Computed values

orthorhombic ZrSnS3Se [Imm2], neutral vacancy on the Sn sublattice, 24-atom supercell, elemental reference states | PBEsol | defect formation enthalpy ΔHf 2.73 eV
orthorhombic Au8Ag3In2 [Cmmm], (110) face, 21.0 Å thick film | r2SCAN | mean density of states in a window of roughly ±0.2 eV centred on EF 0.292 states/eV per atom
cubic SrCu3O4 [Pm-3n], Cu-site In, 1 of 12 replaced | r2SCAN+SOC | substitution energy -1.34 eV
monoclinic Ta10W [C2/m] | EAM (force field) | polycrystalline shear modulus in the Voigt-Reuss-Hill approximation 73.97 GPa | Young's modulus (Voigt–Reuss–Hill average) 197.7 GPa | νH 0.336 | speed of sound (longitudinal, polycrystalline) 4.210 km s⁻¹ | polycrystalline shear wave velocity 2.090 km s⁻¹ | elastic Debye temperature θD 267.6 K
tetragonal AlSb [P42/mnm], (110) face, 13.3 Å thick film | HISS+SOC | calculated minimum direct band gap 1.381 eV [expt.: bulk AlSb (F-43m): smallest direct gap = 2.3 eV]
HfFe4Ge2 [P42/mnm], neutral Ge vacancy, 28-atom cell, from the pure elements | LDA (remark: doubtful: it includes the strain energy of another functional's geometry) | defect formation enthalpy ΔHf 3.73 eV
monoclinic Cs2KRbTe2Se4 [Cm] | HSE06 | cell volume per atom 38.0 Å³/atom
tetragonal Ca2RhNi3Sb4 [P-4m2], neutral Sb-on-Ca antisite defect, 30-atom supercell, elemental reference states | HSE06 (remark: doubtful: it includes the strain energy of another functional's geometry) | defect formation enthalpy ΔHf 2.17 eV
tetragonal LaScIn [P4/nmm], In-site Zn, 1 of 8 replaced | r2SCAN | mean density of states in a window of roughly ±0.4 eV centred on EF 1.097 states/eV per atom
TiWCN [P3], Nb substituting for Ti (site 3 of 3), 1 in 9 | BEEF-vdW (remark: doubtful: it includes the strain energy of another functional's geometry) | substitution energy 0.13 eV
trigonal Mo3SnS5Se3 [P3m1], neutral Sn-on-S antisite defect (site 1 of 5), 36-atom supercell, elemental reference states | r2SCAN+rVV10 | defect formation enthalpy ΔHf 3.08 eV
monoclinic CsCuAs [C2/m], (010) face, 6.2 Å thick film | r2SCAN | electron affinity (EA) 2.93 eV